{"formula": "GdCd3", "sg": "P63/mmc", "xc": "r2SCAN", "average volume per atom [Å^3/atom]": 23.6}
{"formula": "CdIn2SnAs4", "sg": "I-42m", "xc": "HSEsol", "average volume per atom [Å^3/atom]": 27.6}
{"formula": "VBe8Sn3Si4P16", "sg": "I-4", "xc": "r2SCAN", "average volume per atom [Å^3/atom]": 18.0}
{"formula": "LaGaSe2", "sg": "R-3m", "xc": "r2SCAN+rVV10", "average volume per atom [Å^3/atom]": 29.1}
{"formula": "KAgSe", "sg": "P4/nmm", "lab value": "volume = 25.84 Å³/atom (diffraction)", "xc": "r2SCAN+rVV10", "average volume per atom [Å^3/atom]": 25.4}
{"formula": "chalcopyrite BeSiAs2", "sg": "I-42d", "xc": "r2SCAN", "average volume per atom [Å^3/atom]": 19.0}
{"formula": "α-copper indium diselenide", "lab value": "volume = 24.26 Å³/atom (diffraction)", "xc": "r2SCAN", "average volume per atom [Å^3/atom]": 24.6}
{"formula": "RbSn3As3", "sg": "Pnma", "xc": "r2SCAN+rVV10", "average volume per atom [Å^3/atom]": 30.0}